Calculated properties

Calculations on Sb<sub>Si</sub> in hexagonal Ge<sub>3</sub>Si<sub>3</sub>N<sub>8</sub> in P-6 (substitution level 1/6) with r2SCAN+D3(BJ) (remark: doubtful: it includes the strain energy of another functional's geometry) yield a substitution energy of 6.71 eV. With PBE, we obtain for cubic Y<sub>4</sub>PN<sub>3</sub> in Pm-3m a shear modulus (Hill average) of 95.77 GPa, a Young's modulus (Hill average) of 229.1 GPa, a highest zone-centre vibration of the computed cell of 401.2 cm⁻¹, a Poisson's ratio (Hill average) of 0.196, a longitudinal speed of sound in a polycrystal of 6.941 km/s and a transverse speed of sound in a polycrystal of 4.269 km/s. Calculations on hexagonal Ti<sub>3</sub>Co<sub>3</sub>SiGe<sub>2</sub> in P-6 with MACE-MPA-0 (machine-learned potential) yield a volume of 13.5 Å³ per atom. With MACE-MPA-0 (machine-learned potential), we obtain for monoclinic Ge<sub>2</sub>BiSbTe<sub>5</sub> in Cm a lowest optical phonon at the zone centre (negative if imaginary) of -73.64 cm⁻¹. With PBEsol, we obtain for the (010) surface of β-zirconium monosilicide (thickness t = 14.8 Å) a density of states within about 0.2 eV of the Fermi level of 0.713 states/eV per atom. With PBE, we obtain for the (0001) surface of α-cobalt metal (thickness t = 14.1 Å) a mean distance to the nearest neighbour of 2.444 Å, a distance between the film's outermost nuclei of 12.00 Å and a shortest distance between two atoms of 2.425 Å. Calculations on La2Ag4MgIn in P4/mmm with PBE yield a computed band gap of 0.00 eV. Experimentally, bulk Ga5P4As (alloy, F-43m) has a band gap of 2.2 eV (300 K). With LDA, we obtain for the (100) surface of Ga5P4As in Imm2 (7.9 Å film) a computed band gap of 1.15 eV. Calculations on an atomically thin sheet of orthorhombic WMoO<sub>6</sub> in Amm2 (1L nanosheet) with rev-vdW-DF2 (remark: doubtful) yield an ionization energy of 8.23 eV. With PBE, we obtain for the (100) surface of β-GaAlO<sub>3</sub> (thickness t = 11.5 Å) an electron affinity of 3.37 eV. Calculations on hexagonal molybdenum mononitride (MoN) in P6<sub>3</sub>/mmc with vdW-DF-cx yield a density of states within about 0.4 eV of the Fermi level of 0.445 states/eV per atom. Calculations on monoclinic YGaAlN<sub>3</sub> in P2<sub>1</sub> with PBEsol yield a static dielectric constant of 13.2. Calculations on B2 ScAl with PBEsol yield a Poisson's ratio (Hill average) of 0.266. With SCAN, we obtain for monoclinic SnPt<sub>2</sub>S<sub>3</sub>Se<sub>3</sub> in Cm a computed band gap of 0.34 eV. Calculations on the (10-10) surface of wurtzite InN in P63mc (9.3 Å film) with HSE06 yield an ionization energy of 5.63 eV. With PBE, we obtain for the (11-20) surface of rhombohedral CaZrBi<sub>2</sub> in R-3m (thickness t = 6.5 Å) a surface energy of 0.76 J/m². Calculations on Zn<sub>Al</sub> (site 1 of 3) in rhombohedral GaAl<sub>3</sub>O<sub>6</sub> in R3 (substitution level 1/12) with PBEsol yield a lattice constant a of 4.853 Å, a lattice constant c of 13.19 Å, a mean distance from the doped site to its 6 nearest neighbours of 2.047 Å and a change in volume per atom of 1.339 %. Calculations on the (11-20) surface of 3R-silver indium oxide (thickness t = 4.9 Å) with PET-OMat-S (machine-learned potential) yield a surface energy of 0.84 J/m². Calculations on orthorhombic TiPtSi<sub>2</sub> in Pmc2<sub>1</sub> with PBE yield a volume of 15.3 Å³ per atom. Calculations on the (100) surface of tetragonal In<sub>3</sub>GaTe<sub>4</sub> in I-42m (thickness t = 16.4 Å) with PET-OMat-S (machine-learned potential) yield a surface energy of 0.10 J/m². In experiments on Si0.5Ge0.5 (alloy, amorphous), the optical gap is 1.45 eV (film, hydrogenated a-Si,Ge:H, about 50 at.% Ge, glow discharge, Tauc plot). Calculations on the (100) surface of orthorhombic SiGe in Pmma (slab thickness 5.9 Å, H-passivated) with HSEsol yield a computed band gap of 2.16 eV. Calculations on the (110) surface of chalcopyrite magnesium silicon diphosphide in I-42d (thickness t = 16.2 Å) with HSE06@PBE yield an ionization energy of 5.95 eV. With LDA, we obtain for neutral V<sub>Ga</sub> in rhombohedral TlGaGe<sub>2</sub>Te<sub>2</sub> in R3m (supercell of 24 atoms) a computed gap between filled and empty levels of 0.000 eV. Calculations on the (11-20) surface of rhombohedral HgZnTe<sub>2</sub> in R3m (thickness t = 6.7 Å) with RPBE yield an electron affinity of 3.61 eV. In the lab, HfO2 (phase not stated) shows a smallest direct gap of 5.9 eV. Calculations on tetragonal hafnium(IV) oxide with r2SCAN yield a computed smallest direct gap of 5.339 eV. Calculations on the (11-20) surface of trigonal In<sub>2</sub>AlNP<sub>2</sub> in P3m1 (thickness t = 3.8 Å) with HSE06 yield a computed smallest direct gap of 2.840 eV. With LDA, we obtain for the (010) surface of Ge5Si in Imm2 (18.2 Å film, hydrogen-capped) a computed band gap of 0.53 eV. Calculations on As<sub>S</sub> (site 5 of 5) in trigonal Cd<sub>6</sub>S<sub>5</sub>Se in P3m1 (6.67% As-doped) with PBE+D4 (remark: doubtful: the moment doesn't fit the electron count, so bands are partly filled on this k-mesh) yield a net spin moment of the cell of 0.502 μB and a largest spin moment on one atom of 0.105 μB. With PBEsol, we obtain for the (010) surface of orthorhombic NbSn<sub>2</sub> in Fddd (thickness t = 9.8 Å) a density of states within about 0.2 eV of the Fermi level of 0.672 states/eV per atom. With PBE, we obtain for the (11-20) surface of rhombohedral TiNiSi<sub>4</sub> in R-3m (thickness t = 3.7 Å) a mean distance to the nearest neighbour of 2.323 Å, a distance between the film's outermost nuclei of 2.147 Å and a shortest distance between two atoms of 2.258 Å. With PBE, we obtain for the (100) surface of tetragonal BaTeS<sub>2</sub> in P-42<sub>1</sub>m (thickness t = 10.8 Å) (remark: doubtful: it includes the strain energy of another functional's geometry) a surface energy of 0.33 J/m². Calculations on neutral V<sub>S</sub> (next to 2 Hf and 1 Ta) in monoclinic HfZrTa<sub>2</sub>S<sub>8</sub> in P2/m (supercell of 24 atoms) with PBE+D3(BJ) yield a density of states within about 0.4 eV of the Fermi level of 0.470 states/eV per atom.